PET-OMAD-S (machine-learned potential) predicts that CsAgBr2I [I4/mmm] has a mean atomic volume of 33.0 Å3/atom.
HSE predicts that Na2LiCa6N3Te3 [C2/m] has a calculated lowest direct bandgap of 1.170 eV.
rVV10 predicts that SnMoS2Se2 [Pm] (2 GPa) has a mean density of states in a window of roughly ±0.2 eV centred on E_F of 0.348 states/eV per atom.
r²SCAN gives Ga3B5N6Sb2 [Pm] (remark: doubtful: it relaxed to a cell whose proportions differ from the given one's by over 8%) a mean atomic volume of 14.3 Å3/atom.
PET-OMat-S (machine-learned potential) predicts that CsNaTlBi [R3m] has a bulk modulus K of 11 GPa.
Experiment gives BiFeO3 (perovskite) a saturation moment per atom of 0.01 μB (in a saturating field, 5 K, weak ferromagnetism of canted antiferromagnet, epitaxial film, SQUID magnetometry). r²SCAN gives β-BiFeO3 (remark: not the ground state) a net magnetization of 1.00 μ_B/atom.
HSE06+D3 gives Br3F [Cmc2_1] (6 GPa) a lattice parameter a of 6.251 Å, a length of lattice vector b of 7.961 Å, a unit-cell edge length c of 7.062 Å, a D_calc of 4.889 g/cm3, an avg. NN distance r_NN of 2.127 Å and a minimum distance from Br to its nearest neighbors of 1.899 Å.
r²SCAN gives Sc4RuCo [I422] (8 GPa) a lattice parameter a of 6.164 Å, a unit-cell edge length c of 5.627 Å, a D_calc of 5.279 g/cm3, an avg. NN distance r_NN of 2.672 Å, a minimum distance from Sc to its nearest neighbors of 2.672 Å and a largest Sc–ligand distance in the first coordination shell of 2.672 Å.
GGA-PBEsol predicts that Cu2HfTe3 [Imm2] has a harmonic mean of the directional hole effective masses of 0.414 m_0.
HSE gives SrPbZn2Cl8 [I-4] (constrained to the SrCaZn2Cl8 lattice) a calculated lowest direct bandgap of 5.584 eV and a median energy of optical transitions of 9.972 eV.
SevenNet-0 (machine-learned potential) predicts that MoPt3 [Pm-3m] (+0.75% (001) biaxial strain) has a strain energy E_s of 0.811 meV atom⁻¹ and an average in-plane normal stress (+ tensile, − compressive) of 1.081 GPa.
MACE-MPA-0 (machine-learned potential) gives TaRu4 [I4/m] a bulk modulus K of 264 GPa.
LDA predicts that CsHg [Pm-3m] has a mean density of states in a window of roughly ±0.2 eV centred on E_F of 1.200 states/eV per atom and an average electron speed at the Fermi level of 4.615 10⁵ m/s.
r²SCAN gives Cu4ScInAl2S4Se4 [C2] (-2% (100) biaxial strain) a lattice parameter a of 8.018 Å, a length of lattice vector b of 10.93 Å, a unit-cell edge length c of 7.601 Å, a D_calc of 4.549 g/cm3, an avg. NN distance r_NN of 2.322 Å and a minimum distance from Al to its nearest neighbors of 2.254 Å.
GGA-PBEsol predicts that Mn3CuPtNi7 [Pmmm] has a D_calc of 10.19 g/cm3, an avg. NN distance r_NN of 2.475 Å, a lattice parameter a of 3.540 Å, a length of lattice vector b of 3.590 Å, a unit-cell edge length c of 10.70 Å and a mean Mn-site bond distance (CN = 12) of 2.522 Å.
Measurements on MoB (Cmcm) find a = 3.142, b = 8.496, c = 3.072 Å (on the paper's own axes). Measurements on unstrained MoB (β, Cmcm) find a density of 8.4 g/cm³. r²SCAN gives beta-MoB (+0.8% uniaxial strain parallel to [010]) a lattice parameter a of 3.139 Å, a length of lattice vector b of 8.564 Å, a unit-cell edge length c of 3.076 Å, a D_calc of 8.576 g/cm3, an avg. NN distance r_NN of 2.080 Å and a minimum distance from B to its nearest neighbors of 1.845 Å.